DFT results

When GeSnV [Fdd2, orthorhombic] is calculated with PBEsol, the formation energy is 0.0 eV/atom. When a two-dimensional crystal of NbSe2SnTe2 is calculated with PBE, the mean distance to the nearest neighbour is 2.698 Å, the height between the outermost atoms is 3.286 Å, the lattice constant a is 3.752 Å, the lattice constant b is 7.240 Å and the mean distance from the Nb site to its 6 nearest neighbours is 2.722 Å. We ran PBEsol on B2 AuZn (-3.6% isotropic strain within the (001) plane) and found that its volume is 15 Å³/atom. As measured, unstrained AuZn (Pm-3m) has a volume of 15.48 Å³/atom (diffraction). We ran PBEsol on N2OTiZr [Cm, monoclinic] (ε_[100] = +1.6%, uniaxial) and found that its energy relative to the unstrained cell is 1.385 meV/atom and its uniaxial stress, positive in tension is 2.730 GPa. When magnesium metastannate [R32, rhombohedral] (ε_[11-20] = -1.2%, uniaxial) is calculated with PBEsol, the lattice constant a is 5.258 Å, the lattice constant c is 14.23 Å, the density is 5.633 g/cm³, the mean distance to the nearest neighbour is 2.037 Å, the shortest distance from O to its first shell of neighbours is 2.026 Å and the longest distance from O to its first shell of neighbours is 2.217 Å. We ran PBEsol on GeSi3O8 [Cmmm] (+1% biaxial strain in the (001) plane) and found that its energy relative to the unstrained cell is 2.163 meV/atom and its mean in-plane stress, positive in tension is 4.564 GPa. When HfZrS4 [P-3m1] (-0.8% uniaxial strain along [1-100]) is calculated with LDA, the hole mass (harmonic mean over directions) is 0.603 m_e. When Ag9Al2Ni [P-3m1, trigonal] (external pressure of 2.5 GPa) is calculated with PBEsol, the theoretical band gap is 0.0 eV. When silver bismuth sulfide [R-3m, rhombohedral] (ε_[11-20] = +3.6%, uniaxial) is calculated with CHGNet 0.3.0+D3(BJ) (machine-learned potential), the lowest optical phonon at the zone centre (negative if imaginary) is -89.25 cm⁻¹. We ran PBEsol+U on chromium(III) fluoride [R-3c, rhombohedral] (+2.4% isotropic strain within the (0001) plane) and found that its volume is 12 Å³/atom. We ran PBEsol on CoRuSn4 [P4/mmm, tetragonal] (remark: without LO-TO splitting) and found that its highest zone-center phonon frequency is 190 cm-1. When CoTa2 [I4/mcm, tetragonal] (-1% isotropic strain within the (001) plane) is calculated with PBE, the density of states within about 0.2 eV of the Fermi level is 0.857 states/eV per atom, the energy relative to the unstrained cell is 4.260 meV/atom and the mean in-plane stress, positive in tension is -4.324 GPa. When Bi2Mg2Sr [P-3m1, trigonal] (ε_[11-20] = -1.2%, uniaxial) is calculated with PBEsol, the energy relative to the unstrained cell is 0.877 meV/atom and the uniaxial stress, positive in tension is -0.690 GPa. We ran HSE06@PBE on Cd2SSe [P3m1, trigonal] (P3m1 configuration, 17% heteroatomic pairs) and found that its theoretical band gap is 1.5 eV. When HfO6Sr2Ti [C2/m, monoclinic] is calculated with r²SCAN, the volume is 13 Å³/atom. We ran PBE on Ag2AlCu [P-6m2, hexagonal] (external pressure of 4 GPa) and found that its volume is 15 Å³/atom. When BeO [P42/mnm] (-2% biaxial strain in the (001) plane) is calculated with HSE06@PBE, the theoretical band gap is 9.3 eV. In the lab, unstrained BeO (wurtzite, P63mc) shows a band gap of 10.63 eV (77 K, direct). We ran CHGNet 0.3.0+D3(BJ) (machine-learned potential) on inverse perovskite Ca3OSn (ε_[001] = +1.5%, uniaxial) and found that its energy relative to the unstrained cell is 0.633 meV/atom and its uniaxial stress, positive in tension is 0.652 GPa. We ran PBE on O9SnSr3Ti2 [P4/mmm, tetragonal] (ε_[100] = +2.4%, uniaxial) and found that its theoretical smallest direct gap is 2.195 eV. When barium monogermanide [Cmcm, orthorhombic] (ε_[001] = +1%, uniaxial) is calculated with PBEsol (remark: doubtful), the mean Fermi velocity is 3.135 10⁵ m/s. We ran r²SCAN on CaSi2 [P4132] and found that its volume is 21 Å³/atom. Measurements on CaSi2 (P-3m1) find a volume of 22.25 Å³/atom (diffraction). When MnFe2Al [R-3m] (+1% biaxial strain in the (11-20) plane) is calculated with LDA, the lattice constant a is 3.948 Å, the lattice constant c is 9.671 Å, the density is 7.448 g/cm³, the mean distance to the nearest neighbour is 2.400 Å, the shortest distance from Fe to its first shell of neighbours is 2.399 Å and the longest distance from Fe to its first shell of neighbours is 2.428 Å. When V4GaS8 [F-43m] is calculated with SCAN, the net magnetic moment is 0.4 μB/atom. As measured, it has a saturation moment per atom of 0.062 μB. We ran AM05 on lithium hexafluorobismuthate [R-3, rhombohedral] and found that its formation energy is -2.2 eV/atom.